Calculated properties

crystal	space group	system	method	result	experimental value
FeTe₃	P2₁/m	-	MS1	electronic DOS in a window of about ±0.2 eV centered on the Fermi energy 0.478 states/eV per atom	-
Co2B	Fddd	-	DFT-r2SCAN	electronic DOS in a window of about ±0.4 eV centered on the Fermi energy 0.727 states/eV per atom; spin polarisation near the Fermi level -58.18 %; max. atomic spin moment ms 1.425 μ_B; ΔE relative to I4/mcm -0.82 meV/atom	Co2B (tetragonal CuAl2-type, I4/mcm): ordered moment 0.8 μB (for Co)
BiCsSe2	R-3m	-	PET-OMat-S (machine-learned potential)	elastic modulus C44 16.60 GPa; νH 0.289; aggregate compressional wave velocity VP 2.913 km s⁻¹; aggregate shear-wave velocity VS 1.588 km s⁻¹; θD^el 161.2 K	-
Hf₃Si₂	P4/mbm	-	MS-B86bl	electronic DOS in a window of about ±0.2 eV centered on the Fermi energy 0.700 states/eV per atom	-
IrCoNi₂Al₄	I4mm	-	PET-OMat-S (machine-learned potential)	elastic modulus C44 121.8 GPa; νH 0.328; aggregate compressional wave velocity VP 5.778 km s⁻¹; aggregate shear-wave velocity VS 2.922 km s⁻¹; θD^el 420.5 K	-
BaRa₂Ga₃Si₃H₃	R3	-	PET-MAD-S 1.6 (machine-learned potential)	elastic modulus C44 30.25 GPa; νH 0.231; aggregate compressional wave velocity VP 3.880 km s⁻¹; aggregate shear-wave velocity VS 2.295 km s⁻¹; θD^el 269.4 K	-
Sc₃Ga₂Al₂N₇	R3m	+2.4% uniaxial strain along [11-20]	r²SCAN+D3(BJ)-ATM	calculated minimum direct band gap 1.720 eV	-
ordered ZrS₁.₅Se₀.₅	Pm	-	N12	CBM effective mass 0.61 m0	-
InGa₄P₄Sb	Imm2	+2% biaxial strain in the (001) plane	GFN1-xTB (tight binding)	strain energy Es 5.439 meV/atom; average in-plane normal stress (+ tensile, − compressive) 1.779 GPa	-
Zr₃NbSb₂As₂	P6̄m2	-	DFT-r2SCAN	cell volume per atom 21.8 Å3/atom	-
Si₃GeSn₂	P3m1	-3% biaxial strain in the (0001) plane, other dimensions held	DFT-PBEsol	electronic DOS in a window of about ±0.4 eV centered on the Fermi energy 0.191 states/eV per atom; strain energy Es 24.04 meV/atom; average in-plane normal stress (+ tensile, − compressive) -5.313 GPa	-
CdSnO₃	R32	-	DFT-PBEsol	CBM effective mass 0.15 m0	-